Calculated properties

Formula & Symmetry & Case & Functional & Remark & Computed band gap [eV] & measured \\
\hline
I2KTl & R3m, No. 160 & - & WC & - & 2.8 & - \\
ScAl3N4 & R3m & -0.75% biaxial strain in the (0001) plane & HSE & - & 4.2 & - \\
MgSeTeZn & R3m, No. 160 & ε_biax = -0.8% in the (0001) plane & DSH & - & 2.9 & - \\
Co2V3Zr & Fmm2, No. 42 & - & HSE & - & 0.0 & - \\
MoNb2 & Cmcm, No. 63 & - & GGA-PBEsol & - & 0.0 & - \\
Cd2Sn2S3Se & Cm & on the lattice of Sn2Pb2S3Se & HSE & - & 1.0 & - \\
YAgSeS & P3m1 & -0.5% biaxial strain in the (0001) plane & GGA-PBEsol & - & 1.5 & - \\
AuBa2P & Fm-3m, No. 225 & ε_biax = +0.75% in the (111) plane & HSE & - & 1.0 & - \\
AsCu2Ni2P & P4mm, No. 99 & - & PBEsol+DMFT & - & 0.0 & - \\
Ca6SSe4Te & C2/m, No. 12 & - & HSE & - & 2.8 & - \\
TaNbW2BC & P1 & - & r2SCAN+D3(BJ)-ATM & - & 0.0 & - \\
Mn2TaZr & Cmmm, No. 65 & - & optB86b-vdW & - & 0.0 & - \\
Sr7CaAs4 & C2/m & - & SCAN+rVV10 & - & 0.0 & - \\
2H-SZn & - & ε_biax = +2% in the (10-10) plane & GGA-PBEsol & - & 1.9 & unstrained SZn (2H, P63mc): band gap = 3.91 eV (2 K, gap at Gamma) \\
S4Se6Sn3Ti2 & P3m1, No. 156 & lattice parameters set to Hf2Sn3S4Se6 values & HSE06+D3(BJ) & - & 0.5 & - \\
WZ AlAs & - & +2.4% [0001] uniaxial strain, lateral dimensions fixed & EV93 & - & 2.0 & unstrained AlAs (cubic, F-43m): band gap = 2.16 eV (indirect) \\
InGaAl2N4 & I-4 & +1.5% biaxial strain in the (001) plane & HSE & - & 3.2 & - \\
AlCuHg2S3Te & P1, No. 1 & - & HSE & - & 1.2 & - \\
AlSb & - & [110]–[001] shear strain: +2.25% & HSE & - & 1.6 & unstrained AlSb (F-43m): band gap = 1.6 eV \\
Hf3InN & Pm-3m, No. 221 & - & LDA & - & 0.0 & - \\
F4O2Rb2Te & I4/m, No. 87 & uniaxial strain ε = -2.4% along [001] & HSE & - & 5.3 & - \\
Be2Li3NaS4 & Cm, No. 8 & pressure: 8 GPa & HSE & - & 5.1 & - \\
BaO6WZr & P312, No. 149 & - & DD-RSH-CAM & - & 6.3 & - \\
Al2Ga2NP3 & R3m, No. 160 & - & rev-vdW-DF2 & - & 0.2 & - \\
H4K4S3Te & P1, No. 1 & - & r²SCAN & - & 1.4 & - \\
NaBeAs & P-6m2 & - & PBEsol+D3(BJ) & - & 0.3 & - \\
CdZn3STe3 & Amm2 & - & evGW0@r2SCAN & - & 1.9 & - \\
ScYZn2 & Fm-3m, No. 225 & - & LDA & - & 0.0 & - \\
AgK3O2 & Ibam, No. 72 & - & HISS+SOC & - & 3.7 & - \\
HgI4InSnTl & Cm, No. 8 & - & BLYP & doubtful: it relaxed to a cell whose proportions differ from the given one's by over 8% & 2.0 & - \\
Al2Ga2InSb5 & I-4m2, No. 119 & - & HSE12s & - & 1.0 & - \\
O3ScY & R-3, No. 148 & - & GW (G0W0@r2SCAN) & - & 6.5 & O3ScY (phase not stated): band gap = 5.8 eV (film, co-sputtered on Ge) \\